DFT results

PtSnTiSe₆ (P3m1), ε_biax = +2.4% in the (0001) plane | HSE06+D3(BJ) | mean density of states in a window of roughly ±0.2 eV centred on EF: 0.114 states/eV per atom | energy relative to the unstrained structure: 12.13 meV/atom | mean biaxial stress (tension positive): 3.614 GPa
Al2AsSb (P3m1), -0.5% biaxial strain in the (0001) plane | PBE0 | computed minimum direct energy gap: 1.605 eV
Sn₂PbSe₂Te (P3m1) | LDA (remark: doubtful: the gap is so narrow that the bands may be crossed or inverted) | computed minimum direct energy gap: 0.120 eV
AgCuVSO3 (P1) | PBEsol | atomic volume: 15.5 Å^3/atom
NbLaCa₂O₆ (C2/m) | r²SCAN | mean separation ⟨d⟩ between calcium and its 5 closest neighbors: 2.381 angstrom
AlZnZr₂ (Pmmm) | SevenNet-0 (machine-learned potential) (remark: without LO-TO splitting) | top zone-centre optical mode: 234 cm-1
ordered Mg₀.₅Zn₀.₅O (P4/mmm), uniaxial strain ∥ [110]: -0.5% | r²SCAN | atomic volume: 9.5 Å^3/atom
BiInO₄ (P2/c), ε_biax = -1.5% in the (001) plane | r²SCAN | energy relative to the unstrained structure: 4.567 meV/atom | mean biaxial stress (tension positive): -3.823 GPa
Ca2AlGeP (P21/m) | r²SCAN (remark: doubtful: the gap is so narrow that the bands may be inverted) | hole effective mass (harmonic mean over directions): 0.247 m_0
TiBaAs₂ (P6₃/mmc), ε_biax = +3.6% in the (0001) plane | TM | energy relative to the unstrained structure: 15.87 meV/atom | mean biaxial stress (tension positive): 2.880 GPa
YCsSe₂ (R3̄m), cell parameters taken from CsLaSe₂ | LDA | computed minimum direct energy gap: 2.258 eV
Nb₄B₂SnTe (P6̄m2), uniaxial strain ∥ [112̄0]: -2.4% | MACE-MPA-0 (machine-learned potential) | atomic volume: 16.2 Å^3/atom
ordered Na₀.₇₅Li₀.₂₅Cl (Imm2) | r²SCAN | ⟨ε∞⟩: 2.196 | directionally averaged long-wavelength refractive index: 1.482
ordered In₀.₈Al₀.₂Sb (I4̄m2) | PBEsol | K0: 44 GPa
2H-WTe₂ | r2SCAN+rVV10 | cell parameter a: 3.539 angstrom | c lattice constant: 14.21 angstrom | crystallographic density Dx: 9.457 g/cm³ | mean nearest-neighbour (NN) spacing: 2.723 angstrom | smallest first-neighbour distance of tellurium: 2.723 angstrom | maximum distance from Te to its first-shell neighbors: 2.723 angstrom; vs expt.: WTe2 (orthorhombic, Pmn21): density = 9.49 g/cm³
ZnTeO₄ (P2/c), cell parameters taken from ZnWO₄ | EV93 | computed E_gap: 1.23 eV
AlGa₃N₃As (P3m1) | BLYP | mean density of states in a window of roughly ±0.2 eV centred on EF: 0.109 states/eV per atom
HfTiSe4 (P2/m), -1% biaxial strain in the (100) plane | rVV10 | lowest zone-center optical phonon frequency (negative if imaginary): -82.12 cm-1
Zn₂C (P6₃/mmc) | HISS | computed E_gap: 0.00 eV
Ga₂InTeSe₂ (P3m1) | MACE-MPA-0+D3(BJ) (machine-learned potential) (remark: without LO-TO splitting) | top zone-centre optical mode: 270 cm-1
pyrophyllite dehydroxylate (Al₂Si₄O₁₁), (001) in-plane biaxial strain of +2.25%, no out-of-plane cell relaxation | GW (G0W0@PBEsol) | computed minimum direct energy gap: 7.074 eV
Ni₃Nb (Pm3̄n) | HSE06 | heat of formation: -0.18 eV atom⁻¹; vs expt.: Ni3Nb (Pmmn): formation enthalpy = -130 kJ/mol (give or take 0.049, by calorimetry)
SrClBr (R3̄m), ε_biax = -0.5% in the (112̄0) plane | r²SCAN (remark: without LO-TO splitting) | top zone-centre optical mode: 177 cm-1
Ag₅Hf (P6̄2m) | r2SCAN+SOC | computed E_gap: 0.00 eV
Zn₃Cd₂S₂Te₃ (R3m), under 1.5 GPa | PBEsol | atomic volume: 25.9 Å^3/atom
OsAsSe (P2₁/c) | HSE06 | computed minimum direct energy gap: 2.023 eV
SrBa₂S₃ (P3̄m1) | PET-OMAD-S (machine-learned potential) | elastic modulus C44: 35.39 GPa | Hill-averaged Poisson ratio: 0.267 | longitudinal sound velocity vl (polycrystalline): 4.388 km/s | polycrystalline transverse sound velocity: 2.474 km/s | Debye characteristic temperature from elastic data: 263.5 K
Nb₄Ti₂C₃ (P3̄m1) | vdW-DF3-opt1 | atomic volume: 13.5 Å^3/atom
In2N (P63mc), on the lattice of Sc2N | HSE06 | computed E_gap: 0.00 eV
GaCl2Br (C2/m), at 4.5 GPa | HSE06+D3 | computed minimum direct energy gap: 5.112 eV
Cd₃Mg₂STe₄ (R3m) | r²SCAN (remark: without LO-TO splitting) | top zone-centre optical mode: 299 cm-1
CrZr₂N (P3̄m1) | HSE06 | computed E_gap: 0.00 eV